SnHgSe2 (P63mc) | rVV10 | volume 30.9 Å³ per atom
TiAuAl (F$\bar{4}$3m, #216) | r²SCAN | volume 18.6 Å³ per atom
Mg$_{2}$AuGaSe$_{4}$ (I$\bar{4}$2m, #121), under 6 GPa | GGA-PBEsol | volume 22.9 Å³ per atom
LiIrSe2 (P-3m1) | LDA | volume 17.2 Å³ per atom
1T-TiTe$_{2}$ (P$\bar{3}$m1, #164) | r2SCAN+D3(BJ) | volume 27.0 Å³ per atom [lab value: volume 26.76 Å³/atom (diffraction)]
In3BN4 (P-43m) | rSCAN | volume 12.5 Å³ per atom
CsK$_{2}$TlCl$_{4}$ (P2/m, #10) | LDA | volume 30.7 Å³ per atom
In$_{2}$Si$_{2}$S$_{3}$O$_{3}$ (P1, #1) | r²SCAN | volume 17.2 Å³ per atom
L12 CrPt$_{3}$, biaxially strained by -0.75% in the (001) plane | r²SCAN | volume 14.7 Å³ per atom [lab value: unstrained CrPt3 (Pm-3m): volume 14.52 Å³/atom (diffraction)]
Li2SrSiO4 (I-42m) | GGA-PBEsol | volume 11.0 Å³ per atom
Cd5ZnS4Se2 (Pmm2) | LDA | volume 24.1 Å³ per atom
As2O2Se (I4/mmm) | GGA-PBEsol | volume 13.9 Å³ per atom
SnSi3 (P-4m2), at 0.5 GPa | HSE | volume 23.1 Å³ per atom
hexagonal InGaO$_{3}$ (P6$_{3}$/mmc, #194), biaxially strained by +0.8% in the (11$\bar{2}$0) plane | GGA-PBEsol | volume 11.7 Å³ per atom [lab value: unstrained InGaO3 (P63/mmc): volume 11.42 Å³/atom (diffraction)]
zinc-blende GaN (F$\bar{4}$3m, #216) | Stillinger-Weber (force field) | volume 11.5 Å³ per atom [lab value: GaN (P63mc): volume 11.52 Å³/atom (diffraction)]
BaGa$_{2}$As$_{2}$O$_{7}$ (R32, #155) | HSE | volume 17.4 Å³ per atom